DFT results

Q: What does r2SCAN give for ordered CdS$_{0.5}$Se$_{0.25}$Te$_{0.25}$ (P4mm)?
A: The E$_{form}$ is -0.6 eV/atom.

Q: What does PBEsol+D3 give for BaLaCuS2Se (Cmcm)?
A: The volume is 25 Å³ per atom.

Task: estimate the r2SCAN result for Al2InGaPSb3 (Amm2).
Answer: E$_{form}$ -0.2 eV/atom

Task: estimate the PBEsol result for Mg4SiGeO8 (F-43m).
Answer: static relative permittivity 8

Q: What does HSE06 give for Cu$_{4}$RhNb (F$\bar{4}$3m) (pressurized to 3 GPa)?
A: The calculated VBM–CBM gap is 0.0 eV.

Task: estimate the HSE06 result for C40 TiSi2 (P6222).
Answer: E$_{form}$ -0.6 eV/atom
In the lab, TiSi2 (Fddd) shows a formation enthalpy of -171 kJ/mol (solute-solvent drop calorimetry).

Q: What does SevenNet-0 (machine-learned potential) give for Ir5Ni (P4/mmm) (remark: without LO-TO splitting)?
A: The highest-frequency Γ mode without LO–TO splitting is 164 1/cm.

Task: estimate the HISS result for Ti$_{2}$TaHfN$_{4}$ (Cmmm) (remark: doubtful: the k-mesh, or the interpolation on it, may be too coarse).
Answer: D(E) averaged from about 0.2 eV below to about 0.2 eV above E$_{F}$ 0.371 states/eV per atom

Q: What does v2-sregTM give for ordered In$_{0.5}$Ga$_{0.5}$P$_{0.75}$Sb$_{0.25}$ (R3m) (lattice parameters set to In$_{2}$Ga$_{2}$As$_{3}$Sb values)?
A: The calculated VBM–CBM gap is 0.0 eV.

Q: What does HISS give for antifluorite Mg2Ge (Fm-3m)?
A: The min. optical phonon freq. at Γ (imag. as negative) is 220.7 1/cm.

Task: estimate the LDA result for ordered PbS$_{0.25}$Se$_{0.5}$Te$_{0.25}$ (P2/m).
Answer: volume 28 Å³ per atom

Task: estimate the r2SCAN result for SnGe4O9 (C2).
Answer: lattice constant a 7.385 angstrom, lattice parameter b 11.51 angstrom, c-axis lattice parameter 4.645 angstrom, density ρ 5.126 g/cc, average nearest-neighbor distance 1.790 angstrom and β (conventional cell) 114.8 deg

Q: What does BLYP give for MgLi$_{2}$Br$_{3}$Cl (Amm2) (remark: doubtful: it includes the strain energy of another functional's geometry)?
A: The formation energy referenced to the Cmmm phases of Li$_{2}$MgBr$_{4}$ and Li$_{2}$MgCl$_{4}$ is 4.513 meV per atom.

Q: What does M05-2X give for ordered Si$_{0.5}$Sn$_{0.5}$ (Pnnm)?
A: The calculated direct band gap is 2.589 eV.

Q: What does HSE06 give for In$_{4}$IrCoSr$_{2}$ (Amm2)?
A: The volume is 24 Å³ per atom.

Task: estimate the r2SCAN result for WTa (Cmme) (remark: without LO-TO splitting).
Answer: highest-frequency Γ mode without LO–TO splitting 198 1/cm

Q: What does PBEsol give for Au$_{2}$Pd$_{3}$Zr (Cmmm) (-1% (001) biaxial strain)?
A: The volume is 16 Å³ per atom.

Task: estimate the PBEsol result for CsRbH4P2 (Pm) (remark: without LO-TO splitting).
Answer: highest-frequency Γ mode without LO–TO splitting 2258 1/cm

Task: estimate the r²SCAN+D3(BJ) result for ordered Ta$_{0.5}$Nb$_{1.5}$Se (P4mm) (+1.5% (001) biaxial strain).
Answer: min. optical phonon freq. at Γ (imag. as negative) 53.74 1/cm

Q: What does HSE06 give for Ca2InCuP2 (P-6m2)?
A: The min. optical phonon freq. at Γ (imag. as negative) is -172.9 1/cm.

Task: estimate the PET-OMat-S (machine-learned potential) result for Mg$_{2}$CaP$_{2}$ (P$\bar{3}$m1) (uniaxially strained by -2.4% along [0001]).
Answer: volume 21 Å³ per atom

Q: What does PBEsol give for ordered In$_{0.4}$Ga$_{0.4}$Al$_{0.2}$As (I$\bar{4}$m2)?
A: The Voigt–Reuss–Hill shear modulus is 34.35 GPa, the E$_{VRH}$ is 87.36 GPa, the C$_{11}$ is 116.3 GPa, the C$_{12}$ is 26.12 GPa and the C$_{13}$ is 48.33 GPa.

Task: estimate the HSE06 result for tetragonal BaO$_{2}$ (I4/mmm).
Answer: lattice constant a 3.805 angstrom, c-axis lattice parameter 6.857 angstrom, density ρ 5.666 g/cc, average nearest-neighbor distance 1.877 angstrom, distance from barium to the closest atom in its first coordination shell 2.694 angstrom and maximum first-shell bond length around barium 2.789 angstrom
Experiment gives BaO2 (I4/mmm) a = 3.807, c = 6.83 Å and a density of 5.43 g/cm³ (tetragonal).

Task: estimate the PBEsol result for In$_{2}$SSe$_{2}$ (Imm2).
Answer: min. optical phonon freq. at Γ (imag. as negative) 53.74 1/cm